Calculated properties

[PBE+D3(BJ)] In3GaAs4 (P-43m): calculated E_gap = 0.00 eV [lab value: In0.75Ga0.25As (alloy, F-43m): band gap 0.57 eV (12 K, band-to-band photoluminescence peak)]
[PBEsol] ordered Cd₀.₅Hg₀.₅Se (P3m1, No. 156), (112̄0)-oriented surface, 8.7 Å thick layer: calculated E_gap = 1.12 eV
[rSCAN] ordered In₀.₅Ga₀.₅N, (112̄0) surface slab, approximately 8 Å thick, indexed in the ordered unit cell, with Al on the outermost In sites: calculated E_gap = 1.36 eV
[LDA] YPt₂Si₂ (P4/nmm, No. 129): calculated E_gap = 0.00 eV [lab value: band gap 0 eV (a metal, no gap)]
[HSE06@PBE] InGaAlAs3 (P3m1), (11-20) surface, 4.1 Å film: calculated E_gap = 2.32 eV
[HSE06@PBE] ordered Sn₀.₅Si₀.₅O₂ (Cmmm, No. 65), (010)-oriented surface, 6.4 Å thick layer: calculated E_gap = 3.32 eV
[PBE] tetragonal SrHfO₃ (I4/mcm, No. 140), (100)-oriented surface, 5.8 Å thick layer (remark: doubtful): calculated E_gap = 3.47 eV [lab value: bulk SrHfO3 (cubic perovskite, Pm-3m): band gap 6.1 eV]
[rSCAN] Ni₂Ga₃ (P3̄m1, No. 164), (0001)-oriented surface, 14.8 Å thick layer: calculated E_gap = 0.00 eV
[BLYP+D3(BJ)] ordered ZnSe₀.₈Te₀.₂ (I4̄m2, No. 119), (100)-oriented surface, 4.1 Å thick layer: calculated E_gap = 2.12 eV
[WC] ordered InP₀.₂As₀.₈ (R3m, No. 160): calculated E_gap = 0.00 eV
[HSE06] YSc₂N₃ (I4/mmm, No. 139), (110)-oriented surface, 4.6 Å thick layer: calculated E_gap = 1.41 eV
[HSE06@PBE] CaWO4 (I41/a), (001) surface, 11.5 Å film: calculated E_gap = 5.79 eV